{"compound": "FeCl2", "space_group": "Pnnm", "method": "r²SCAN+U+rVV10", "E_form [eV atom⁻¹]": -1.21, "experiment": "FeCl2 (R-3m): formation enthalpy = -341.79 kJ/mol, or -1.1808 eV/atom (298.15 K)"}
{"compound": "Ti8MoIr", "space_group": "P4/n", "method": "r2SCAN meta-GGA", "E_form [eV atom⁻¹]": -0.27}
{"compound": "TmCu4Au", "space_group": "F-43m", "method": "r2SCAN meta-GGA", "E_form [eV atom⁻¹]": -0.37}
{"compound": "KTaO3", "space_group": "C2/m", "method": "r2SCAN meta-GGA", "E_form [eV atom⁻¹]": -2.87, "experiment": "KTaO3 (perovskite, Pm-3m): formation enthalpy = -1408 kJ/mol, or -2.919 eV/atom (powder, calorimetry)"}
{"compound": "KAs4O6I", "space_group": "P6/mmm", "method": "r²SCAN+rVV10", "E_form [eV atom⁻¹]": -1.40}
{"compound": "BaHgPb", "space_group": "P-6m2", "method": "r2SCAN meta-GGA", "E_form [eV atom⁻¹]": -0.62}
{"compound": "Y3Pt2Si", "space_group": "Pnma", "method": "r2SCAN meta-GGA", "E_form [eV atom⁻¹]": -1.17}
{"compound": "Cs2Te", "space_group": "Cmcm", "method": "r2SCAN meta-GGA", "E_form [eV atom⁻¹]": -1.15, "experiment": "Cs2Te (Pnma): formation enthalpy = -361.42 kJ/mol (solution calorimetry)"}
{"compound": "Fe2Se3S", "space_group": "P21", "method": "r2SCAN meta-GGA", "E_form [eV atom⁻¹]": -0.31}
{"compound": "ScUS3", "space_group": "Cmcm", "method": "r2SCAN meta-GGA", "E_form [eV atom⁻¹]": -2.10}
{"compound": "Cr3Ir4O14", "space_group": "P42/mnm", "method": "r²SCAN+U", "E_form [eV atom⁻¹]": -1.52}
{"compound": "LiFeF4", "space_group": "P-1", "method": "r2SCAN meta-GGA", "E_form [eV atom⁻¹]": -2.77}